ScZrNb$_{13}$ (space group I4mm, #107) | a learned potential, on a structure that the potential relaxed and DFT didn't | volume of the MLFF-optimized structure without DFT optimization 18.59 A^3/atom | MLIP formation energy (MLIP-relaxed structure, no DFT relaxation) 0.034 eV per atom | energy relative to competing phases from a machine-learning potential, on a geometry optimized with the potential but not with DFT 37 meV atom⁻¹
ZnV2N3 (space group P63mc) | a learned potential, on a structure that the potential relaxed and DFT didn't | volume of the MLFF-optimized structure without DFT optimization 9.34 A^3/atom | MLIP formation energy (MLIP-relaxed structure, no DFT relaxation) -0.628 eV per atom | energy relative to competing phases from a machine-learning potential, on a geometry optimized with the potential but not with DFT 179 meV atom⁻¹
Na$_{2}$CaAu$_{2}$ (space group P4$_{2}$/mnm, #136) | a learned potential, on a structure that the potential relaxed and DFT didn't | volume of the MLFF-optimized structure without DFT optimization 24.39 A^3/atom | MLIP formation energy (MLIP-relaxed structure, no DFT relaxation) -0.328 eV per atom | energy relative to competing phases from a machine-learning potential, on a geometry optimized with the potential but not with DFT 63 meV atom⁻¹
NiSiTe (space group R-3m, #166) | a learned potential, on a structure that the potential relaxed and DFT didn't | volume of the MLFF-optimized structure without DFT optimization 18.05 A^3/atom | MLIP formation energy (MLIP-relaxed structure, no DFT relaxation) -0.278 eV per atom | energy relative to competing phases from a machine-learning potential, on a geometry optimized with the potential but not with DFT 57 meV atom⁻¹
FeBe$_{3}$SiB (space group R3m, #160) | a learned potential, on a structure that the potential relaxed and DFT didn't | volume of the MLFF-optimized structure without DFT optimization 8.04 A^3/atom | MLIP formation energy (MLIP-relaxed structure, no DFT relaxation) -0.075 eV per atom | energy relative to competing phases from a machine-learning potential, on a geometry optimized with the potential but not with DFT 127 meV atom⁻¹
K$_{3}$Na$_{4}$Te$_{2}$ (space group Pmmn, #59) | a learned potential, on a structure that the potential relaxed and DFT didn't | volume of the MLFF-optimized structure without DFT optimization 44.34 A^3/atom | MLIP formation energy (MLIP-relaxed structure, no DFT relaxation) -0.695 eV per atom | energy relative to competing phases from a machine-learning potential, on a geometry optimized with the potential but not with DFT 95 meV atom⁻¹
Ba$_{2}$Nb$_{2}$O$_{5}$H (space group I4/mmm, #139) | a learned potential, on a structure that the potential relaxed and DFT didn't | volume of the MLFF-optimized structure without DFT optimization 13.58 A^3/atom | MLIP formation energy (MLIP-relaxed structure, no DFT relaxation) -2.612 eV per atom | energy relative to competing phases from a machine-learning potential, on a geometry optimized with the potential but not with DFT 98 meV atom⁻¹
Sc$_{2}$ReC$_{3}$ (space group C2/m, #12) | a learned potential, on a structure that the potential relaxed and DFT didn't | volume of the MLFF-optimized structure without DFT optimization 11.07 A^3/atom | MLIP formation energy (MLIP-relaxed structure, no DFT relaxation) -0.390 eV per atom | energy relative to competing phases from a machine-learning potential, on a geometry optimized with the potential but not with DFT 144 meV atom⁻¹
Sc3ZnH5 (space group P4/mmm) | a learned potential, on a structure that the potential relaxed and DFT didn't | volume of the MLFF-optimized structure without DFT optimization 9.98 A^3/atom | MLIP formation energy (MLIP-relaxed structure, no DFT relaxation) -0.542 eV per atom | energy relative to competing phases from a machine-learning potential, on a geometry optimized with the potential but not with DFT 111 meV atom⁻¹
Zn$_{4}$SbPI$_{2}$ (space group I-42m, #121) | a learned potential, on a structure that the potential relaxed and DFT didn't | volume of the MLFF-optimized structure without DFT optimization 27.75 A^3/atom | MLIP formation energy (MLIP-relaxed structure, no DFT relaxation) -0.354 eV per atom | energy relative to competing phases from a machine-learning potential, on a geometry optimized with the potential but not with DFT 37 meV atom⁻¹
HfPtZn (space group Cmcm) | a learned potential, on a structure that the potential relaxed and DFT didn't | volume of the MLFF-optimized structure without DFT optimization 16.95 A^3/atom | MLIP formation energy (MLIP-relaxed structure, no DFT relaxation) -0.873 eV per atom | energy relative to competing phases from a machine-learning potential, on a geometry optimized with the potential but not with DFT -67 meV atom⁻¹
KBaHgP (space group F-43m, #216) | a learned potential, on a structure that the potential relaxed and DFT didn't | volume of the MLFF-optimized structure without DFT optimization 29.91 A^3/atom | MLIP formation energy (MLIP-relaxed structure, no DFT relaxation) -0.618 eV per atom | energy relative to competing phases from a machine-learning potential, on a geometry optimized with the potential but not with DFT 107 meV atom⁻¹
Hf5CuGe3 (space group P63/mcm) | a learned potential, on a structure that the potential relaxed and DFT didn't | volume of the MLFF-optimized structure without DFT optimization 17.92 A^3/atom | MLIP formation energy (MLIP-relaxed structure, no DFT relaxation) -0.631 eV per atom | energy relative to competing phases from a machine-learning potential, on a geometry optimized with the potential but not with DFT 59 meV atom⁻¹
La$_{2}$O$_{2}$Te$_{5}$ (space group Cmcm, #63) | a learned potential, on a structure that the potential relaxed and DFT didn't | volume of the MLFF-optimized structure without DFT optimization 26.92 A^3/atom | MLIP formation energy (MLIP-relaxed structure, no DFT relaxation) -1.752 eV per atom | energy relative to competing phases from a machine-learning potential, on a geometry optimized with the potential but not with DFT 98 meV atom⁻¹
In$_{3}$Se$_{4}$ (space group P-3m1, #164) | a learned potential, on a structure that the potential relaxed and DFT didn't | volume of the MLFF-optimized structure without DFT optimization 28.17 A^3/atom | MLIP formation energy (MLIP-relaxed structure, no DFT relaxation) -0.567 eV per atom | energy relative to competing phases from a machine-learning potential, on a geometry optimized with the potential but not with DFT 96 meV atom⁻¹
zirconium nitride (space group P-6m2, #187) | a learned potential, on a structure that the potential relaxed and DFT didn't | volume of the MLFF-optimized structure without DFT optimization 12.15 A^3/atom | MLIP formation energy (MLIP-relaxed structure, no DFT relaxation) -1.485 eV per atom | energy relative to competing phases from a machine-learning potential, on a geometry optimized with the potential but not with DFT 426 meV atom⁻¹; vs experimental value: ZrN (Fm-3m): volume = 11.99 Å³/atom (diffraction), formation enthalpy = -87 kcal/mol (298 K)
LiPt$_{2}$Cu$_{2}$ (space group P6$_{3}$/mmc, #194) | a learned potential, on a structure that the potential relaxed and DFT didn't | volume of the MLFF-optimized structure without DFT optimization 13.14 A^3/atom | MLIP formation energy (MLIP-relaxed structure, no DFT relaxation) -0.264 eV per atom | energy relative to competing phases from a machine-learning potential, on a geometry optimized with the potential but not with DFT 50 meV atom⁻¹
Zr$_{2}$Nb$_{12}$N (space group P4/mmm, #123) | a learned potential, on a structure that the potential relaxed and DFT didn't | volume of the MLFF-optimized structure without DFT optimization 17.48 A^3/atom | MLIP formation energy (MLIP-relaxed structure, no DFT relaxation) -0.223 eV per atom | energy relative to competing phases from a machine-learning potential, on a geometry optimized with the potential but not with DFT 46 meV atom⁻¹
Tl2ReTcS4 (space group P1) | a learned potential, on a structure that the potential relaxed and DFT didn't | volume of the MLFF-optimized structure without DFT optimization 23.26 A^3/atom | MLIP formation energy (MLIP-relaxed structure, no DFT relaxation) -0.497 eV per atom | energy relative to competing phases from a machine-learning potential, on a geometry optimized with the potential but not with DFT 33 meV atom⁻¹
PrBe$_{2}$Zn$_{2}$Al (space group Cmmm, #65) | a learned potential, on a structure that the potential relaxed and DFT didn't | volume of the MLFF-optimized structure without DFT optimization 15.66 A^3/atom | MLIP formation energy (MLIP-relaxed structure, no DFT relaxation) -0.168 eV per atom | energy relative to competing phases from a machine-learning potential, on a geometry optimized with the potential but not with DFT 140 meV atom⁻¹
Cu$_{12}$Bi$_{2}$Te$_{3}$ (space group P3, #143) | a learned potential, on a structure that the potential relaxed and DFT didn't | volume of the MLFF-optimized structure without DFT optimization 18.19 A^3/atom | MLIP formation energy (MLIP-relaxed structure, no DFT relaxation) 0.017 eV per atom | energy relative to competing phases from a machine-learning potential, on a geometry optimized with the potential but not with DFT 78 meV atom⁻¹
BiIrSe$_{2}$ (space group R-3m, #166) | a learned potential, on a structure that the potential relaxed and DFT didn't | volume of the MLFF-optimized structure without DFT optimization 24.61 A^3/atom | MLIP formation energy (MLIP-relaxed structure, no DFT relaxation) -0.258 eV per atom | energy relative to competing phases from a machine-learning potential, on a geometry optimized with the potential but not with DFT 82 meV atom⁻¹
LiSc$_{2}$VB$_{4}$N$_{2}$ (space group R-3m, #166) | a learned potential, on a structure that the potential relaxed and DFT didn't | volume of the MLFF-optimized structure without DFT optimization 9.78 A^3/atom | MLIP formation energy (MLIP-relaxed structure, no DFT relaxation) -0.788 eV per atom | energy relative to competing phases from a machine-learning potential, on a geometry optimized with the potential but not with DFT 388 meV atom⁻¹
Mg$_{4}$Ti$_{2}$Ta$_{3}$N$_{9}$ (space group C2/m, #12) | a learned potential, on a structure that the potential relaxed and DFT didn't | volume of the MLFF-optimized structure without DFT optimization 9.92 A^3/atom | MLIP formation energy (MLIP-relaxed structure, no DFT relaxation) -1.330 eV per atom | energy relative to competing phases from a machine-learning potential, on a geometry optimized with the potential but not with DFT 53 meV atom⁻¹